DFT results

Calculations on In$_{\mathrm{Pd}}$ in PdK$_2$F$_3$Cl (Amm2) (1 in 4) with AM05 yield a total spin magnetic moment of the cell of 1 μB and a largest on-site spin moment of 0.708 μB. With r2SCAN+D3(BJ), we obtain for a two-dimensional crystal of ZrTeHI (R3m) (2 layers) an energy of cleavage of 0.4 J/m2. With DFT (PBEsol), we obtain for Cd$_{\mathrm{Al}}$ in SnAlO$_3$ (P$\bar{3}$1m) (1 in 6) a total spin magnetic moment of the cell of 1 μB and a largest on-site spin moment of 0.133 μB. Calculations on a GaCsH$_4$(100) slab (Pnma) (4.9 Å film) with HISS+SOC yield an electron affinity (EA) of 1.1 eV. Calculations on the (100) surface of GaAl2N3 (I-4m2) (7.8 Å film) with HSE06 hybrid DFT yield an average nearest-neighbor distance of 1.852 Å, a film thickness (nucleus to nucleus) of 6.303 Å and a min. internuclear distance of 1.778 Å. With r2SCAN meta-GGA, we obtain for an ordered Ta$_{0.2}$Nb$_{0.8}$(001) slab (I4/m) (9.8 Å film) a workfunction of 3.5 eV. Calculations on Cd substituting for Zn in Mg2ScZn (P4mm) (1 in 8) with DFT (PBEsol) yield an energy of substitution of 0.1 eV. Calculations on a ZnKP(11$\bar{2}$0) slab (P$\bar{6}$m2) (10.1 Å film) with r2SCAN+rVV10 yield an E$_{surf}$ of 0.7 J/m2. Calculations on a Ga$_2$CuAsTe$_2$(100) slab (I$\bar{4}$m2) (8.3 Å film) with WC (remark: doubtful: it includes the strain energy of another functional's geometry) yield an E$_{surf}$ of 0.6 J/m2. Calculations on Sc2CrF8 (C2/m) with HISS yield a largest on-site spin moment of 3.326 μB. With WC, we obtain for neutral B$_{\mathrm{i}}$ in Zn$_2$AgBa (R$\bar{3}$m) (32-atom cell, from the pure elements) (remark: doubtful: it includes the strain energy of another functional's geometry) a formation energy E$_f$ of 1.6 eV. With DFT (PBEsol), we obtain for a PtRb$_2$Te$_2$(100) slab (Immm) (8.0 Å film) a calculated electronic band gap of 0.0 eV. Calculations on Al substituting for Sn (site 1 of 4) in SnSiGe2 (P3m1) (1 in 12) with DFT-LDA (remark: doubtful: it includes the strain energy of another functional's geometry) yield an energy of substitution of -0.3 eV. Calculations on a (10$\bar{1}$0) slab of Zn$_6$Pt$_3$Sr$_2$ (about 13 Å thick (on the ordered crystal's own axes)) with HSE06 hybrid DFT yield a density of states within about 0.2 eV of the Fermi energy of 0.357 states/eV per atom. Calculations on BaSbO$_3$ (R$\bar{3}$) with SevenNet-0 (machine-learned potential) yield a VRH shear modulus G of 49.55 GPa, a Hill Young's modulus E$_H$ of 131.7 GPa, a C$_{11}$ of 192.0 GPa, a C$_{12}$ of 101.7 GPa, a C$_{13}$ of 93.69 GPa and a C$_{33}$ of 191.2 GPa. Calculations on α-WO$_3$ (P4/ncc) with DFT (PBEsol) (remark: doubtful: the cell's symmetry or starting geometry may have kept it from a lower structure) yield a volume of 14 A^3/atom. Experimentally, it has a volume of 13.74 Å³/atom (diffraction).